r²SCAN+rVV10 gives RuLiIF5 (space group #2) an energy of formation of -2.02 eV per atom.
r²SCAN gives Tm3SiN (space group #74) an energy of formation of -1.09 eV per atom.
GGA-PBEsol predicts that V4NiS8 (space group #12) has a density of 4.44 g/cm³ and a states at Fermi level of 0.69 per eV per atom.
r²SCAN+rVV10, under hydrostatic pressure gives NaBe(CO3)(OH) (space group #4) a bulk modulus under hydrostatic pressure of 54 GPa.
r²SCAN gives BiRb2F5 (space group #63) a computed band gap of 5.69 eV.
r²SCAN+U+rVV10 predicts that Fe2NBr3 (space group Immm) has an energy of formation of -0.30 eV per atom.
r²SCAN+rVV10 predicts that MgRb2Cl4 (space group #139) has a volume of 28.2 Å³ per atom.
r²SCAN gives BiAgRb2Br6 (space group #225) a net moment of 0.00 μB per atom.
HSE06 predicts that LuY2O4I (space group P4/mmm) has a net moment of 0.00 μB per atom.
r²SCAN+rVV10 gives TiLi2Cs2Se4 (space group #132) a computed least direct gap of 2.29 eV.
r²SCAN gives CrAgSbS4 (space group #74) a computed band gap of 0.00 eV.
r²SCAN gives CuAl2-type titanium dinitride a volume of 8.2 Å³ per atom.
r²SCAN predicts that BiLu2O2 (space group #139) has an energy of formation of -2.87 eV per atom.
GGA-PBE predicts that Ni3GeTe2 (space group #194) has a volume of 19.2 Å³ per atom.
r²SCAN+U predicts that MnCsSiO4 (space group #166) has a density of 3.57 g/cm³, an energy above competing phases of 164 meV/atom and a states at Fermi level of 0.26 per eV per atom.
When HgCuSBr (Pmma) is measured, the volume is 23.77 Å³/atom (diffraction). r²SCAN+rVV10 predicts that HgCuSBr (space group #51) has a volume of 23.5 Å³ per atom.
In the lab, TlS (tetragonal, I4/mcm) shows a density of 7.62 g/cm³. r²SCAN+rVV10 predicts that thallium monosulfide (space group #62) has a density of 7.39 g/cm³ and a cohesive energy of 3.00 eV/atom.
r²SCAN+U predicts that Cs3NiO2(O2) (space group P1) has an energy of formation of -1.16 eV per atom.
GGA-PBE predicts that K2SiH7 (space group #166) has a density of 1.47 g/cm³, an energy above competing phases of 16 meV/atom and a cohesive energy of 2.36 eV/atom.
r²SCAN predicts that CuZrCl6 (space group C2) has a largest atomic moment of 0.58 μB, a magnetisation of 0.00 T and a lead of parallel spins over the best other order of -1 meV per magnetic atom.
r²SCAN+U predicts that Nb3Cr4Fe3O20 (space group #65) (element: Li) has a mean binding energy of Li in the voids of 3.11 eV per atom, a mean voltage on filling with Li of 3.11 V, a swelling on filling with Li of 6.9 %, a Li atoms taken up per formula unit of 4 and an energy above rivals once filled with Li of 113 meV per atom.
r²SCAN predicts that Hf6Pt2O (space group I4/mmm) has a net moment of 0.00 μB per atom.
GGA-PBE predicts that BeSc2C2 (space group #139) has a density of 3.22 g/cm³, a cohesive energy of 5.92 eV/atom and a states at Fermi level of 0.40 per eV per atom.
r²SCAN+rVV10 predicts that LaTaN2I2 (space group P2/m) has a volume of 23.2 Å³ per atom.
r²SCAN predicts that BaSnAs (space group P4/nmm) has a net moment of 0.00 μB per atom.
r²SCAN gives Ti3CoB2 (space group Pmm2) a volume of 11.6 Å³ per atom.
r²SCAN+rVV10 predicts that CaNi2Si2 (space group I4/mmm) has an energy of formation of -0.66 eV per atom.
a learned potential, on a structure that the potential relaxed and DFT didn't gives MnTlCsI4 (space group #23) a volume by a learned potential, on a structure that it relaxed and DFT didn't of 43.05 Å³ per atom, a formation energy by a learned potential, on a structure that it relaxed and DFT didn't of -1.043 eV per atom and an energy above rivals by a learned potential, on a structure that it relaxed and DFT didn't of 52 meV per atom.
constrained RPA (on PBEsol's bands without spin) predicts that double perovskite strontium copper tungstate has a repulsion U in the frontier d bands by constrained RPA of 3.0 eV, a Hund's coupling J in the frontier d bands by constrained RPA of 0.42 eV, a ratio U/W of the frontier d bands by constrained RPA of 1.98 and a ratio of the cost of moving an electron between two ions to its orbitals' spread by hopping of 2.04.
r²SCAN+rVV10 gives NbAgCl6 (space group #148) an energy of formation of -1.35 eV per atom.
HSE06 gives ordered YCuTe0.5Se1.5 (space group #8) a volume of 24.5 Å³ per atom.
r²SCAN predicts that AlRb3F6 (space group #225) has a net moment of 0.00 μB per atom.